{"formula": "Fe3Ge", "sg": "Pm-3m", "case": "Ru substituting for Ge, 1 in 8", "xc": "r²SCAN+rVV10", "remark": "doubtful: the k-mesh, or the interpolation on it, may be too coarse", "M_tot per cell [μ_B]": 62.32}
{"formula": "HfCuZn", "sg": "P-62m", "xc": "BLYP", "remark": "doubtful: it includes the strain energy of another functional's geometry", "E_f [eV per atom]": -0.2}
{"formula": "Ti2NbC", "sg": "C2/m", "xc": "DFT-PBEsol", "bulk modulus K [GPa]": 160}
{"formula": "InGaS3", "sg": "P61", "case": "V substituting for Ga, 1 in 6", "xc": "hybrid DFT (HSE06)", "calculated width of the largest electronic gap close to EF [eV]": 2.442, "calculated electronic gap between occupied and empty levels [eV]": 2.442, "M_tot per cell [μ_B]": 2, "max. atomic spin moment ms [μ_B]": 1.872, "experiment": "undoped InGaS3 (P61): band gap = 2.73 eV (imaging spectroscopic ellipsometry)"}
{"formula": "grattarolaite (Fe3PO7)", "sg": "R3m", "case": "F_O center (3-fold site), 14.3% F", "xc": "DFT (LDA)", "remark": "not the ground state", "M_tot per cell [μ_B]": 14, "max. atomic spin moment ms [μ_B]": 4.046}
{"formula": "Pd2Ag5", "sg": "C2/c", "xc": "hybrid DFT (HSE06)", "remark": "doubtful: it includes the strain energy of another functional's geometry", "E_f [eV per atom]": -0.1}
{"formula": "Ca2SiS4", "sg": "Fddd", "case": "Y_Ca center, 1 in 8", "xc": "DFT (r2SCAN)", "cell parameter a [angstrom]": 7.496, "lattice parameter b [angstrom]": 11.97, "c [angstrom]": 15.01, "mean dopant–neighbour distance over the 6 closest atoms [angstrom]": 2.798, "lattice volume change on a per-atom basis [%]": -0.642}
{"formula": "CaPbGeO4", "sg": "Fdd2", "xc": "hybrid DFT (HSE06)", "calculated bandgap [eV]": 4.2}
{"formula": "Cd3HgZn2Te6", "sg": "P1", "case": "neutral Te vacancy (site 2 of 6), 36-atom cell", "xc": "hybrid DFT (HSE06)", "mean outward relaxation of the nearest neighbours around the defect [angstrom]": -0.166, "greatest distance moved by any host atom [angstrom]": 2.087}
{"formula": "(100) NaZnAsO4 surface", "sg": "I-4", "case": "10.2 Å film", "xc": "DFT (LDA)", "ionization energy [eV]": 6.9}
{"formula": "(11-20) SrZnOTe surface", "sg": "P6_3mc", "case": "8.3 Å film", "xc": "hybrid DFT (HSE06)", "calculated bandgap [eV]": 3.3}
{"formula": "La2Ni3Ga2", "sg": "P2_1/m", "case": "Sn_Ga center, 1 in 8", "xc": "DFT (LDA)", "remark": "doubtful: it includes the strain energy of another functional's geometry", "substitution energy E_sub [eV]": 0.3}
{"formula": "(100) Fr2PtH2 surface", "sg": "I4/mmm", "case": "4.4 Å film", "xc": "r²SCAN+SOC", "E_vac − E_CBM [eV]": 1.0}
{"formula": "YTeBr", "sg": "Pmmn", "xc": "mBEEF", "me* [m_e]": 1.44}
{"formula": "Rh2Al5", "sg": "P6_3/mmc", "xc": "DFT-PBEsol", "E_f [eV per atom]": -0.7}
{"formula": "ScFe8Al3", "sg": "P3m1", "xc": "PBEsol+DMFT", "largest persistent d-electron local moment in the paramagnet [μ_B]": 1.219, "largest equal-time local magnetic moment of any d shell [μ_B]": 2.105}